Task: estimate the LDA (VWN) result for zirconium titanium niobium nitride (Zr2Ti2NbN5) (C2/m, monoclinic) (-3% biaxial strain in the (001) plane).
Answer: theoretical band gap 0.0 eV

Task: estimate the GW (G0W0@PBE) result for indium yttrium aluminum nitride (In2YAlN4) (Cm, monoclinic).
Answer: theoretical band gap 1.3 eV

Q: What does GW (G0W0@PBE) give for wurtzite AlN (P63mc) (+1.5% shear strain between [0001] and [1-100])?
A: The theoretical band gap is 5.8 eV.
Measurements on unstrained AlN (2H, P63mc) find a band gap of 6.2 eV (direct).

Task: estimate the PBEsol result for BaH2 (P63/mmc).
Answer: theoretical band gap 1.6 eV

Q: What does HSE06@PBE give for ordered SnS1.25Se0.75 (Cm, monoclinic) (Cm order with 50% unlike pairs)?
A: The theoretical band gap is 1.2 eV.
Experimentally, SnS1.25Se0.75 (alloy, P-3m1) has an optical gap of 1.71 eV (300 K, piezoreflectance).

Task: estimate the r2SCAN+D3(BJ) result for hexagonal GaN (+2% uniaxial strain along [0001]).
Answer: theoretical band gap 2.3 eV
Measurements on unstrained GaN (wurtzite, P63mc) find a band gap of 3.4 eV (optical).

Q: What does HSE06@PBE give for ordered Ga0.25Al0.75N (P3m1, trigonal) (-0.8% uniaxial strain along [0001])?
A: The theoretical band gap is 4.8 eV.
Measurements on Ga0.25Al0.75N (alloy, P63mc) find a band gap of 5.2 eV (film, doped, 295 K, photoluminescence).

Task: estimate the r²SCAN result for Zn2CdPb intermetallic (F-43m, cubic).
Answer: theoretical band gap 0.0 eV